Calculated properties

## ScGd7Si6O24 [R3, #146]
HSE06 results
calculated band gap: 6.51 eV

## Na2Te2O7 [Imma, #74]
HSE06 results
calculated band gap: 2.69 eV

## SnGaInZnAs2P2 [P-421m, #113]
DD-RSH-CAM with spin-orbit coupling results
calculated band gap: 1.24 eV

## InMgAs [P21/m, #11]
HSE06 results
calculated band gap: 0.00 eV

## Sr2BN2F [Pnma, #62]
HSE06 results
calculated band gap: 3.64 eV

## GaPdF7 [P-1, #2]
an optimally tuned hybrid with spin-orbit coupling results
calculated band gap: 5.04 eV

## Ga7PbO9F7 [P2, #3]
HSE06 results
calculated band gap: 3.17 eV

## Al3H4C2(PO4)3 [P-1, #2]
HSE06 results
calculated band gap: 5.90 eV

## Rb8Cs6Si4Te3F24 [R-3m, #166]
r2SCAN results
calculated band gap: 2.69 eV

## TcSn16Zr7O47F [Cm, #8]
PBE0 results
calculated band gap: 3.24 eV

## Sn3Mg2O8 [P63mc, #186]
HSE06 results
calculated band gap: 4.03 eV

## Al3SbTe3 [C2221, #20]
HSE06 results
calculated band gap: 1.89 eV

## BaSrCdMoO6 [R-3]
HSE06 results
calculated band gap: 3.77 eV

## Si2TeO7 [Pa-3, #205]
r2SCAN results
calculated band gap: 3.71 eV

## HfMg4Te6 [P-31m, #162]
r2SCAN+rVV10 results
calculated band gap: 0.96 eV

## Zn4B6O12Se [I-43m]
DD-r2SCANH with spin-orbit coupling results
calculated band gap: 7.62 eV
observed: band gap = 4.42 eV (optical)

## Zn4Sb2O9 [P-3c1]
HSE06 results
calculated band gap: 3.15 eV

## Al7Ga8ScMnMg7O32 [P1, #1]
r2SCAN results
calculated band gap: 1.41 eV

## Mo3V2O12 [P1, #1]
r2SCAN+U results
calculated band gap: 1.13 eV

## Au3PdMo4C2 [P-3m1, #164]
r2SCAN results
calculated band gap: 0.00 eV

## Mg2Ag3AsO6 [P3112, #151]
HSE06 results
calculated band gap: 2.18 eV

## ErCa3LiO5 [C2, #5]
r2SCANh results
remark: 4f levels left out
calculated band gap: 5.21 eV

## Au2BaGeSe4 [I222, #23]
an optimally tuned hybrid with spin-orbit coupling results
calculated band gap: 1.32 eV

## BeLi2O2 [Pna21, #33]
an optimally tuned hybrid results
calculated band gap: 9.60 eV